zirconia (ZrO2) in No. 12, (1 0 0) surface plane, film thickness 19.0 Å
functional: r2SCAN
surface energy: 1.0 J/m^2
experiment: ZrO2 (amorphous): mean surface energy = 0.5 J/m² (surface in air, drop solution calorimetry)

beta-germanium nitride(0001) surface in No. 176, film thickness 4.6 Å
functional: PBE
remark: doubtful: it includes the strain energy of another functional's geometry
surface energy: 2.0 J/m^2

In2Al3P4As in R3m, (11-20) surface, 8.0 Å film
functional: PET-OMat-S+D3(BJ) (machine-learned potential)
surface energy: 0.9 J/m^2

O4 Si1 Sn1(0 1 0) surface in No. 65, film thickness 6.4 Å
functional: r2SCAN
surface energy: 1.2 J/m^2

B2 RuTi(1 1 0) surface in No. 221, film thickness 6.5 Å
functional: PBE
surface energy: 2.6 J/m^2

Cd2 Te3 Zn1(0 1 0) surface in No. 44, film thickness 20.2 Å
functional: PBEsol
surface energy: 0.3 J/m^2

aluminum arsenide (AlAs), (1 1 0) surface plane, film thickness 8.1 Å
functional: PBE
surface energy: 0.7 J/m^2

N4 Nb1 Ti2 Zr1(11-20) surface in No. 160, film thickness 7.7 Å
functional: PBE
remark: doubtful: it includes the strain energy of another functional's geometry
surface energy: 2.4 J/m^2

Cu1 S2 Zn1(11-20) surface in No. 156, film thickness 7.3 Å
functional: PET-OMat-S (machine-learned potential)
surface energy: 0.4 J/m^2

As6 Ga1 In5(0 1 0) surface in No. 8, film thickness 6.5 Å
functional: PET-OMat-S (machine-learned potential)
surface energy: 0.5 J/m^2

As1 Ga1 Ni2(1 0 0) surface in No. 31, film thickness 10.4 Å
functional: LDA
remark: doubtful: it includes the strain energy of another functional's geometry
surface energy: 1.6 J/m^2

aluminum nitride (AlN), (10-10) surface plane, film thickness 10.8 Å
functional: PET-MAD-S 1.6 (machine-learned potential)
surface energy: 2.4 J/m^2

Co1 Mo2 S4(0 0 1) surface in No. 12, film thickness 10.8 Å
functional: PET-OMat-S (machine-learned potential)
surface energy: 1.6 J/m^2

niobium (Nb), (1 1 0) surface plane, film thickness 9.4 Å
functional: EAM (force field)
surface energy: 2.0 J/m^2
experiment: Nb (Im-3m): mean surface energy = 2.1 J/m² (high temperature, printed temperature unit doubtful)

Au1 Ga1(0 0 1) surface in No. 62, film thickness 9.7 Å
functional: PBE
surface energy: 0.8 J/m^2

Ge1 Pd2 Si1(0 1 0) surface in No. 26, film thickness 18.5 Å
functional: PET-OMat-S (machine-learned potential)
surface energy: 1.3 J/m^2

SnGe2SeTe2 in Cm, (010) surface, 8.3 Å film
functional: PW91
remark: doubtful: it includes the strain energy of another functional's geometry
surface energy: 0.2 J/m^2

body-centered tetragonal indium(0 0 1) surface, film thickness 11.3 Å
functional: PET-OMat-S (machine-learned potential)
surface energy: 0.4 J/m^2
experiment: In (I4/mmm): mean surface energy = 0.63 J/m² (generally measured just below melting point)

Pd1 Si2 Ti1(0 1 0) surface in No. 26, film thickness 14.3 Å
functional: optB88-vdW
remark: doubtful: it includes the strain energy of another functional's geometry
surface energy: 1.5 J/m^2

As1 Ga3 In1 P1 Sb2(0 1 0) surface in No. 8, film thickness 10.5 Å
functional: PBEsol
surface energy: 0.5 J/m^2

Mo in Im-3m, (111) surface, 5.5 Å film
functional: LDA (VWN)
remark: doubtful: it includes the strain energy of another functional's geometry
surface energy: 3.5 J/m^2
experiment: Mo (Im-3m): mean surface energy = 3 J/m²

cobalt (Co) in No. 227, (1 1 1) surface plane, film thickness 9.4 Å
functional: PBE
surface energy: 2.4 J/m^2
experiment: Co (phase not stated): mean surface energy = 2.282 J/m² (high temperature, printed temperature unit doubtful)

zinc-blende tantalum carbide(1 1 0) surface, film thickness 8.5 Å
functional: PBEsol
surface energy: 2.5 J/m^2
experiment: TaC (phase not stated): mean surface energy = 1.29 J/m² (1373 K)

In1 N4 Sc2 Y1(1 0 0) surface in No. 139, film thickness 11.6 Å
functional: PET-OMAD-S (machine-learned potential)
surface energy: 1.0 J/m^2